Computed values

Task: estimate the r²SCAN result for orthorhombic TlNa₃Cs₂O₄ (Ibam).
Answer: calculated bandgap 1.96 eV

Q: What does HSE06 give for CsLaO2 (P63/mmc)?
A: The calculated bandgap is 4.28 eV.

Q: What does HSE06 give for Dion–Jacobson layered perovskite Nb₃Ba₂CsO₁₀?
A: The calculated bandgap is 2.88 eV.
In experiments on Nb3Ba2CsO10 (P4/mmm), the band gap is 3.25 eV (powder, diffuse reflectance).

Task: estimate the r²SCAN+rVV10 result for tetragonal Ru₂RbP₂ (I4/mmm).
Answer: calculated bandgap 0.00 eV

Q: What does HSE06 give for hexagonal SnYLi (P6₃mc)?
A: The calculated bandgap is 0.00 eV.

Task: estimate the rev-vdW-DF2 result for LiY2TeBr5 (P1).
Answer: calculated bandgap 2.04 eV

Q: What does r²SCAN give for orthorhombic potassium metavanadate (Cmcm)?
A: The calculated bandgap is 3.36 eV.
When KVO3 (Pbcm) is measured, the band gap is 3.1 eV (powder, 295 K, diffuse reflectance).

Task: estimate the evGW0 result for hexagonal AgSrP (P6₃/mmc).
Answer: calculated bandgap 0.73 eV

Task: estimate the HSE06 result for tetragonal HgCsBrCl₂ (I4/mcm).
Answer: calculated bandgap 1.19 eV

Q: What does r²SCAN give for monoclinic NbEu₂LaO₆ (P2₁/c)?
A: The calculated bandgap is 0.51 eV.

Q: What does HSE06 give for orthorhombic ZrI₂Br (Amm2)?
A: The calculated bandgap is 1.11 eV.

Task: estimate the r²SCAN result for monoclinic InZr₇Sc₂ (P2₁/m).
Answer: calculated bandgap 0.00 eV

Q: What does PBE give for tetragonal AgRbTe (P4/nmm)?
A: The calculated bandgap is 0.76 eV.

Q: What does r²SCAN give for hexagonal Sn₃Zr₂Sc₃ (P6₃/mcm)?
A: The calculated bandgap is 0.00 eV.

Task: estimate the HSE06 result for double perovskite barium indium niobate.
Answer: calculated bandgap 5.12 eV

Q: What does r²SCAN give for tetragonal V₂BeO₆ (P4₃2₁2)?
A: The calculated bandgap is 3.02 eV.